DFT results

formula; space group; case; theory; remark; result; experimental value
NaMnCl3; R-3; neutral Na vacancy, 30-atom cell; LDA; -; "net spin moment of the cell 29 μB; largest spin moment on one atom 4.299 μB"; -
W3V3Nb2; Cmmm; -; PBEsol; -; "density of states within about 0.4 eV of the Fermi level 1.054 states/eV per atom; shear modulus (Hill average) 57.99 GPa; Young's modulus (Hill average) 160.7 GPa; highest zone-centre vibration of the computed cell 297.8 cm⁻¹; energy of mixing from V5W3 and Nb5W3 in the Cmmm structure 39.19 meV/atom; Poisson's ratio (Hill average) 0.386"; -
NiAuSn4; P21/c; -; HSE06; -; calculated band gap 0.00 eV; -
Ni6Fe5Mn; C2/m; -; PBEsol; -; bulk modulus 193 GPa; -
BaSr3O8; Pmm2; -; r2SCAN; -; mean electron mass 1.68 m_e; -
VTiS4; I41md; -; HSE06; -; calculated band gap 0.00 eV; -
In5P2As3; I-4m2; (100) surface, 8.5 Å film; PBEsol; -; calculated band gap 0.95 eV; In5P2As3 (alloy, F-43m): band gap 0.79 eV (film, 77 K, photoluminescence)
Zn5MgGe3O12; P1; -; r2SCAN+D3(BJ)-ATM; doubtful: it includes the strain energy of another functional's geometry; energy of formation -1.88 eV/atom; -